| crystal | symmetry | case | functional | remark | volume [A^3/atom] | experiment |
|---|---|---|---|---|---|---|
| Al2As3Ga3N2 | R3m, #160 | - | DFT (LDA) | - | 17.1 | - |
| MoS3SeW | P3m1, #156 | - | PET-OMat-S+D3(BJ) (machine-learned potential) | - | 18.1 | - |
| NiPd2PtSi4 | Pm, #6 | +1.6% equibiaxial strain in (100) | DFT-PBE | - | 14.7 | - |
| BGa2Ni3Ti3 | Amm2, #38 | +1% equibiaxial strain in (001) | SevenNet-l3i5 (machine-learned potential) | doubtful: it relaxed to a cell whose proportions differ from the given one's by over 8% | 13.2 | - |
| ordered Cd0.2Mg0.8Se | I-4m2, #119 | - | DFT-PBEsol | - | 26.6 | - |
| ordered Cd0.5Hg0.5Se | P-4m2, #115 | -1.5% equibiaxial strain in (001) | r2SCAN+rVV10 | - | 28.7 | - |
| Al2AsGa4P5 | Cm, #8 | +1% equibiaxial strain in (001) | RPBE | - | 22.4 | - |
| HfO6Sr2Ti | P4mm, #99 | - | DFT-PBE | - | 13.3 | - |
| PdNi7Si8 | Pm | +0.5% biaxial strain in the (010) plane | DFT-PBE | - | 12.6 | - |
| Fe | I4/mmm, #139 | - | AM05 | - | 10.1 | Fe (Im-3m): volume = 11.78 Å³/atom (diffraction) |
| BrI5SiTl2 | I4mm, #107 | - | DFT (LDA) | - | 32.3 | - |
| GePdPtSi | Pmc2_1, #26 | uniaxial strain ε = +0.8% along [001] | DFT-r2SCAN | - | 15.7 | - |
| ordered Sc0.25In0.75N | P3m1, #156 | +0.8% equibiaxial strain in (0001) | DFT-PBEsol | - | 15.2 | - |
| LaNbO4 | P-4m2, #115 | under 6 GPa pressure | DFT-PBEsol | - | 11.9 | LaNbO4 (C2/c) at ambient pressure: volume = 13.95 Å³/atom (diffraction) |
| CoRh | P-3m1, #164 | uniaxial strain ε = -0.5% along [11-20] | SevenNet-0 (machine-learned potential) | - | 12.7 | - |
| BiLiN4Ta2 | I-4m2, #119 | - | DFT-PBEsol | - | 11.6 | - |
| CdH2SnSr | P3m1, #156 | - | DFT-r2SCAN | - | 19.4 | - |
| SnO2 | C2 | +1% biaxial strain in the (001) plane | rigid-ion Morse (force field) | - | 32.1 | unstrained SnO2 (P42/mnm): volume = 11.91 Å³/atom (diffraction) |
| Ba2FeO6Te | P4/mmm, #123 | P4/mmm configuration, 67% heteroatomic pairs | MACE-MPA-0 (machine-learned potential) | - | 14.9 | - |
| As2Ga5PSb2 | R3m, #160 | under 1.5 GPa pressure | DFT-PBE | - | 24.9 | - |
| AlAs3GaIn | P3m1, #156 | - | GFN1-xTB (tight binding) | - | 23.8 | - |
| GeO4Ti | P6_3mc, #186 | - | PET-MAD-S 1.6 (machine-learned potential) | - | 22.5 | - |
| tetragonal Si2W | I4/mmm, #139 | +1% equibiaxial strain in (001) | MACE-MPA-0 (machine-learned potential) | - | 13.7 | unstrained Si2W (I4/mmm): volume = 13.48 Å³/atom (diffraction) |
| Cd4S2SeTe | Pmmm | - | DFT (LDA) | - | 22.0 | - |
| Ge2STe | Pm | - | PET-OMat-S (machine-learned potential) | - | 26.8 | - |
| AlAs3Ga2 | Imm2, #44 | - | SevenNet-l3i5 (machine-learned potential) | - | 23.8 | - |
| V2WCN2 | Amm2 | +4.5% biaxial strain in the (001) plane | DFT-PBEsol | - | 9.7 | - |
| Mo3S8V | Pmm2, #25 | +1% equibiaxial strain in (010) | PBE+D3(BJ) | - | 17.3 | - |
| CoPd | C2/m, #12 | - | DFT-PBE | - | 13.3 | - |
| ordered Mg0.5Hg0.5Se | P3m1, #156 | - | DFT-PBEsol | - | 27.6 | - |
| Si2As3PO14 | P1 | - | PET-OMAD-S (machine-learned potential) | - | 10.5 | - |
| HfNbO6Pb2 | P4/mmm, #123 | - | CHGNet 0.3.0 (machine-learned potential) | - | 14.1 | - |